Simulation summary

According to r²SCAN+rVV10, NaPb2SbS4 (No. 8) has a crystal density of 5.54 g/cm3, a ΔE vs. competing phases of 13 meV atom⁻¹ and a cohesive energy per atom of 3.53 eV per atom.
At the GGA-PBE level, TiNb2B2 (No. 127) shows a calculated bandgap of 0.0 eV.
At the r²SCAN level, LiSb2 (No. 127) shows a transparency bandwidth above the lowest plasmon energy of 0.00 eV, a bandwidth of hyperbolic dispersion of 0.00 eV, a chroma of 3, a lightness L* of 88, an a* value of -1 and a b* (yellowness/blueness) of -3.
According to r²SCAN, NbP3O10 (No. 1) has a crystal density of 2.94 g/cm3 and a cohesive energy per atom of 5.60 eV per atom.
According to HSE, Ra2HgWO6 (No. 225) has a magnetic moment of 0.0 μB per atom.
According to r²SCAN, RaSn2P2 (No. 62) has a crystal density of 6.01 g/cm3, a ΔE vs. competing phases of 96 meV atom⁻¹, a cohesive energy per atom of 3.41 eV per atom and a DOS at E_F of 0.06 per eV per atom.
According to r²SCAN, KNi4As2 (No. 166) has a magnetic moment of 0.0 μB per atom.
At the r²SCAN level, YCH (C2/m) shows a magnetic moment of 0.0 μB per atom.
According to r²SCAN, Pb3Zn17S17 (No. 156) has a magnetic moment of 0.0 μB per atom.
According to isotropic Eliashberg theory in r²SCAN, HfAs (Fm-3m) has a superconducting critical temperature T_c from the isotropic Eliashberg equations of 6.9 K.
At the r²SCAN, from the optical spectrum level, YSbTe4 (No. 129) (wavelength: 850, thickness: 10) shows an intraband plasma frequency of 7.13 eV.
At the r²SCAN+rVV10 level, Cs3Na2SnAs3 (No. 189) shows a magnetic moment of 0.0 μB per atom.
According to r²SCAN+rVV10, La2YGa (No. 123) has a mean atomic volume of 28 Å³/atom.
At the r²SCAN level, sodium tetrathioarsenate (Na3AsS4) (No. 36) shows a mean atomic volume of 26 Å³/atom.
At the r²SCAN level, LuY2Tc (No. 62) shows a magnetic moment of 0.0 μB per atom.
At the r²SCAN level, CdCrSe2 (No. 24) shows a magnetic moment of 1.0 μB per atom.
At the a learned potential, at 300 K with vibrations, on a structure that the potential relaxed and DFT didn't level, Ho2CrO6 (No. 15) shows a MLIP atomic volume at 300 K with phonon contributions of 12.21 Å³/atom.
According to r²SCAN, Ba2NF (No. 166) has a mean atomic volume of 23 Å³/atom.
At the r²SCAN level, ZrNiSiH (P3m1) shows a crystal density of 6.25 g/cm3, a ΔE vs. competing phases of 36 meV atom⁻¹, a cohesive energy per atom of 5.07 eV per atom and a DOS at E_F of 0.34 per eV per atom.
At the a learned potential, harmonic, on a structure that the potential relaxed and DFT didn't level, ScTiBe2Ge2 (No. 194) (element: Ge) shows a lowest Γ-point optical phonon frequency from a machine-learned potential (negative if imaginary) of 96 cm⁻¹, a maximum phonon frequency at Γ from a machine-learned interatomic potential (no NAC) of 616 cm⁻¹, a MLIP-predicted frequency of the softest cell-doubling mode (negative for an unstable mode) of 52 cm⁻¹, a largest imaginary phonon frequency from a machine-learning potential (given as negative, 0 if none) of 0 cm⁻¹, an upper limit of the phonon spectrum predicted by an ML potential of 644 cm⁻¹ and an average vibrational frequency calculated with a machine-learned force field of 296 cm⁻¹.
According to HSE, LiAgTe (No. 62) has a calculated min. direct gap of 1.36 eV.
According to r²SCAN, CeTh2O6 (No. 139) has a mean atomic volume of 14 Å³/atom.
According to r²SCAN+rVV10, CsPbH3 (No. 221) has a crystal density of 5.87 g/cm3, a ΔE vs. competing phases of 171 meV atom⁻¹, a cohesive energy per atom of 2.17 eV per atom and a DOS at E_F of 0.01 per eV per atom.
According to an independent-particle absorption spectrum (r²SCAN, shifted to HSE06's gap), tantalum orthoborate (TaBO4) (No. 141) has an electronic contribution to the relative permittivity at the independent-particle level of 4.39, a long-wavelength birefringence in the independent-particle approximation of 0.061, a long-wavelength refractive index (IPA) of 2.09, a birefringence Δn at 589 nm for a photon energy below the direct gap of 0.059, a refractive index at 589 nm (for photon energies below the direct gap) of 2.13 and a polarization anisotropy of the absorption onset of 0.17 eV.
According to r²SCAN, Pt4SiH2 (No. 139) has a ΔH_f of -0.2 eV per atom.
According to r²SCAN+rVV10, LiTcSn4 (No. 140) has a crystal density of 7.67 g/cm3, a ΔE vs. competing phases of -3 meV atom⁻¹, a cohesive energy per atom of 3.83 eV per atom and a DOS at E_F of 0.54 per eV per atom.
According to G₀W₀@r²SCAN, rubidium iodate (RbIO3) (No. 9) (start: r²SCAN) has a minimum direct gap from r²SCAN-based G₀W₀ of 6.40 eV and a minimum direct gap minus fundamental gap from G0W0 on top of r2SCAN of 0.52 eV. In experiments on RbIO3 (R3m), the optical gap is 4.0 eV (at an unstated temperature).
According to GGA-PBEsol, RhIr3B (No. 156) (compare: mixture) has a volume calculated with the PBEsol functional of 12.50 Å³/atom and an E_form at the PBEsol level of -0.106 eV per atom.
At the r²SCAN+rVV10, for the best-conducting or the mean polarisation level, Li2HgZn (No. 216) shows a lowest plasmon energy for the most conductive or the average polarisation of 3.13 eV.
At the r²SCAN+rVV10 level, Bi2Br3Cl3 (No. 147) shows a ΔH_f of -1.0 eV per atom.
At the r²SCAN level, La2NiN (No. 63) (element: Ni) shows a mean screening shift of the Ni 2p3/2 core level of -0.11 eV.
According to HSE, Li2Ge2Br3Cl3 (No. 146) has a calculated min. direct gap of 4.44 eV.